Computed values

| Formula | Symmetry | Case | Functional | Magnetic moment per atom [μB per atom] | measured |
|---|---|---|---|---|---|
| rhombohedral Fe7Co | #166 | - | PBEsol | 2.2 | - |
| Co2Pt2PdNi | P4mm | -1.5% biaxial strain in the (001) plane | AM05 | 0.9 | - |
| CrSeBr | C2/m | spins parallel | rVV10 | 1.0 | - |
| tetragonal CrPt12Zn3 | #123 | -1.5% biaxial strain in the (001) plane | HSE06 | 0.2 | - |
| Ni3Pt4Cu | P4/mmm | - | MVS | 0.5 | - |
| CaCu5-type YCo5 | - | -1% uniaxial strain along [11-20] | AM05 | 1.1 | unstrained YCo5 (P6/mmm): saturation moment per atom 1.283 μB (powder, 4.24 K, magnetization in fields up to 70 kOe) |
| orthorhombic Hf4Ru3Co | #47 | +1% biaxial strain in the (001) plane, other dimensions held | PBEsol | 0.1 | - |
| monoclinic Fe4Pt3Ag2 | #12 | - | PBEsol | 1.4 | - |